PET-OMat-S (machine-learned potential) gives Na₃SbSeS₃ (R3m) an average volume per atom of 24.8 Å^3/atom.
r2SCAN gives TiWV₂Ge₈ (C222) an average volume per atom of 15.1 Å^3/atom.
PBE predicts that orthorhombic PdGe has an average volume per atom of 16.6 Å^3/atom. As measured, PdGe (Pnma) has a volume of 15.75 Å³/atom (diffraction).
PBE gives tetragonal perovskite NaTaO₃ an average volume per atom of 12.0 Å^3/atom. Experimentally, NaTaO3 (Pnma) has a volume of 11.74 Å³/atom (diffraction).
PBEsol gives Mo2Re (Fmmm) an average volume per atom of 15.1 Å^3/atom.
SevenNet-l3i5 (machine-learned potential) predicts that HfTiV₂O₈ (Cm) has an average volume per atom of 12.3 Å^3/atom.
PBE gives Cd2Hg2SeTe3 (Cm) an average volume per atom of 35.0 Å^3/atom.
PBEsol predicts that InGaTe5 (I-4) has an average volume per atom of 31.7 Å^3/atom.
LDA predicts that PdPt₃ (Pm-3m) has an average volume per atom of 14.6 Å^3/atom.
PET-OMat-S (machine-learned potential) predicts that ZnTe has an average volume per atom of 29.5 Å^3/atom. Measurements on it find a volume of 28.22 Å³/atom (diffraction).
PET-MAD-S 1.6+D3(BJ) (machine-learned potential) gives NbMoReS₆ (Cm) an average volume per atom of 18.1 Å^3/atom.
LDA predicts that Si₂N₂O (Cmc2₁) has an average volume per atom of 11.8 Å^3/atom. Experimentally, it has a volume of 11.70 Å³/atom (diffraction).
PBEsol gives VFe (Pm-3m) an average volume per atom of 11.6 Å^3/atom. In experiments on VFe (Pm-3m), the volume is 12.32 Å³/atom (diffraction).
PET-OMat-S (machine-learned potential) predicts that Be₂BiI (P3m1) (remark: doubtful: it relaxed to a cell whose proportions differ from the given one's by over 8%) has an average volume per atom of 28.7 Å^3/atom.
PET-MAD-S 1.6+D3(BJ) (machine-learned potential) predicts that HfPtS₂Se₂ (Pm) has an average volume per atom of 21.9 Å^3/atom.
PBEsol gives Sc₄MgZnO₈ (F-43m) an average volume per atom of 11.8 Å^3/atom.
PBEsol gives ReTe₂ (Pa-3) an average volume per atom of 22.6 Å^3/atom.
PBEsol gives TaW3C4 (Pm-3m) an average volume per atom of 10.4 Å^3/atom.
PET-OMat-S (machine-learned potential) predicts that MnFePdNi (Ama2) has an average volume per atom of 13.1 Å^3/atom.
PBEsol gives KMgAs (P4/nmm) an average volume per atom of 26.4 Å^3/atom.
PET-OMat-S (machine-learned potential) predicts that NiAl3 (C2/m) has an average volume per atom of 14.5 Å^3/atom.
PBE+D3 predicts that In2Ga4As3N3 (Cm) has an average volume per atom of 18.4 Å^3/atom.
LDA gives Cd₃Ga₂GeO₈ (Cm) an average volume per atom of 11.8 Å^3/atom.
rSCAN gives 3C-SiC (F-43m) an average volume per atom of 10.3 Å^3/atom. In the lab, it shows a volume of 10.35 Å³/atom (diffraction).
Stillinger-Weber (force field) predicts that Cd₅Se₂Te₃ (I-4m2) has an average volume per atom of 31.4 Å^3/atom.
r2SCAN predicts that HfTa₂Nb₂C₅ (Cm) has an average volume per atom of 11.4 Å^3/atom.
r²SCAN+D4 gives AlGaTeSe (P3m1) an average volume per atom of 27.9 Å^3/atom.
PBEsol gives SrTiO₃ (P4mm) an average volume per atom of 11.8 Å^3/atom. In experiments on SrTiO3 (Pm-3m), the volume is 11.91 Å³/atom (diffraction).
PW91 predicts that InAl₂GaO₆ (R3) has an average volume per atom of 10.0 Å^3/atom.
PET-MAD-S 1.6 (machine-learned potential) predicts that Zr4Se5S3 (P1) has an average volume per atom of 22.8 Å^3/atom.
PBE predicts that ScAlBr₂Cl₄ (P-1) has an average volume per atom of 25.0 Å^3/atom.
SevenNet-l3i5 (machine-learned potential) predicts that Mg₅AlZn₂ (Amm2) has an average volume per atom of 19.5 Å^3/atom.